Computed values

* K3InNb2O8 (P-3m1): r2SCAN+D3(BJ)-ATM energy of formation -2.47 eV/atom
* rhombohedral WS2: r2SCAN+D3(BJ) volume 18.0 Å³/atom; vs experimental value: volume 17.74 Å³/atom (diffraction)
* As2Ga2AlSb5 (#160): r2SCAN density 4.897 g/cm³, mean distance to the nearest neighbour 2.669 Å, lattice constant a 4.283 Å, lattice constant c 59.23 Å, mean distance from the As site to its 4 nearest neighbours 2.890 Å
* cubic diamond (C): LDA volume 5.5 Å³/atom; vs experimental value: volume 5.67 Å³/atom (diffraction)